| Crystal | Space group | System | Functional | Result | experimental value |
|---|---|---|---|---|---|
| Ca2YSbO6 | R-3 | - | r2SCAN meta-GGA | mass density 4.80 g/cm^3; energy above the convex hull of competing phases 26 meV per atom; energy of cohesion 5.71 eV/atom | - |
| LiBaAs | P-6m2 | - | r2SCAN meta-GGA | average volume per atom 27.2 Å³ per atom | - |
| tetragonal Al2TeS2 | #109 | - | r2SCAN meta-GGA | mass density 3.17 g/cm^3; energy above the convex hull of competing phases -18 meV per atom; energy of cohesion 4.11 eV/atom | - |
| monoclinic MgBiSe2I | #12 | - | G₀W₀@r2SCAN (with r2SCAN's spin-orbit coupling added) | smallest direct bandgap in single-shot GW (G₀W₀) with spin–orbit effects 2.13 eV; calculated offset of the smallest direct gap above the band gap in G0W0 with SOC 0.00 eV | - |
| tetragonal Mn2BaSi2 | #139 | - | r2SCAN meta-GGA | E_form -0.39 eV/atom | - |
| rhombohedral HfCaN2 | #166 | - | HSE06 hybrid DFT | calculated bandgap energy 1.46 eV | - |
| B2 YAu | Pm-3m | - | r2SCAN meta-GGA | incompressibility 95 GPa | - |
| pseudowollastonite-type SrGeO3(10-1) | - | - | r2SCAN meta-GGA | surface formation energy 0.67 J m-2 | - |
| Ti8C3N4 | C2/m | (20-1) surface | r2SCAN meta-GGA | surface formation energy 1.70 J m-2 | - |
| rhombohedral KSbO3 | #148 | - | r2SCAN meta-GGA | average volume per atom 15.4 Å³ per atom | volume = 15.11 Å³/atom (diffraction) |
| SrGa2Te4 | Cccm | neutral Ga vacancy | r2SCAN+rVV10 | net magnetic moment of the vacancy supercell relative to the pristine supercell 0.00 Bohr magnetons | - |
| Y2Nb2C3 | C2/m | - | r2SCAN meta-GGA | net spin moment 0.00 μ_B/atom | - |